Compound; Space group; Case; Theory; Remark; Result; experiment
HfTe2; P-3m1; sheet, 5 layers; GGA-PBEsol; -; work function 4.78 eV; -
WPN; P3m1, No. 156; -; PET-OMat-S (machine-learned potential); -; "shear modulus (Hill average) 135.8 GPa; Young's modulus (Hill average) 344.2 GPa; energy of mixing from WN2 and WP2 in the P-6m2 structure -113.0 meV/atom; Poisson's ratio (Hill average) 0.268; longitudinal speed of sound in a polycrystal 6.498 km/s; transverse speed of sound in a polycrystal 3.660 km/s"; -
B₂NP(112̄0); R3m, No. 160; 5.8 Å thick layer; GGA-PBE; -; electron affinity 4.21 eV; -
Li2MnN2; P-3m1; C substituting for N, 4.17% C; GGA-PBEsol; -; calculated gap between filled and empty levels 0.089 eV; -
Sc₂InY₂N₅(010); Immm, No. 71; 7.0 Å thick layer; revTPSS; -; electron affinity 2.87 eV; -
TiIrO₄; Pmmm, No. 47; P on the O site (next to 1 Ir and 2 Ti), 1/16 substitution; SevenNet-l3i5 (machine-learned potential); -; substitution energy 5.06 eV; -
In₆Te₃Se₂S; Cm, No. 8; 2D sheet, 2 monolayers; PBE+D3(BJ); -; cleavage energy 0.32 J/m2; -
HfZrTiSe6; Cm; sheet, 2 layers; PBE+D3(BJ); -; work function 5.33 eV; -
A-type lanthana; -; neutral La interstitial, supercell of 30 atoms, under oxygen-rich conditions; RPBE; doubtful: it includes the strain energy of another functional's geometry; formation energy 14.37 eV; -
hafnium indium carbide MAX phase; -; neutral C interstitial, 32-atom supercell, elemental reference states; DFT-LDA; -; formation energy 2.58 eV; -
Al₄AsP₂Sb; Pmm2, No. 25; -; GGA-PBE; -; formation energy -0.43 eV/atom; -
ordered Hf₀.₅Zr₀.₅O₂; I4̄m2, No. 119; Y on the Zr site, 20% Y doping; r²SCAN; doubtful: the cells may be in different spin or electronic states, so their differences needn't come from the stated change; calculated widest gap near the Fermi level 4.689 eV; -
NaCl-type tin monoselenide; -; Bi on the Sn site, 1/16 substitution; GGA-PBE; doubtful; substitution energy 0.71 eV; -
HfVNiSi₂(100); I4̄m2, No. 119; 5.6 Å thick layer; GGA-PBEsol; -; surface energy 2.19 J/m2; -
monoclinic GaAlO₃(001); -; 5.6 Å thick layer; HSE06@PBE; -; calculated band gap 3.34 eV; GaAlO3 (alloy, R-3c): band gap 6.45 eV (film, XPS energy-loss onset)
Ga3PAsSb; P3m1; (11-20) surface, 8.1 Å film; MS2; -; ionization potential 5.05 eV; -
CaCuP; P63/mmc; (11-20) surface, 6.0 Å film; r²SCAN; doubtful: it includes the strain energy of another functional's geometry; surface energy 1.29 J/m2; -
Fe₅CoPd₂Ni₂; P2/m, No. 10; neutral antisite Ni on the Pd sublattice, 30-atom supercell, elemental reference states; GGA-PBE; -; formation energy -0.01 eV; -
Al₃NO₃; R3̄m, No. 166; -; revPBE+D3; -; "calculated widest gap near the Fermi level 4.237 eV; calculated gap between filled and empty levels 4.237 eV"; -
Zn₂CdS₃(100); Cmc2₁, No. 36; 17.8 Å thick layer; Stillinger-Weber (force field); -; surface energy 1.13 J/m2; -
copper(I) oxide(111); Pn3̄m, No. 224; 4.9 Å thick layer; HSE03; -; ionization potential 5.87 eV; ionisation energy 5.78 eV ((111) face, 90 K, 6 eV laser photoemission)
mercuric sulfide; P3₂21, No. 154; -; GGA-PBE; -; "lattice constant a 4.466 Å; lattice constant c 9.763 Å"; a = 4.172 Å (α (cinnabar), X-ray diffraction)
ScAgSn; P31m, No. 157; neutral Sn vacancy (next to 6 Ag and 3 Sc), 27-atom supercell, elemental reference states; SevenNet-0 (machine-learned potential); -; formation energy 1.15 eV; -
ordered PbS₀.₅Se₀.₅(112̄0); R3̄m, No. 166; 8.5 Å thick layer; WC; -; ionization potential 4.63 eV; -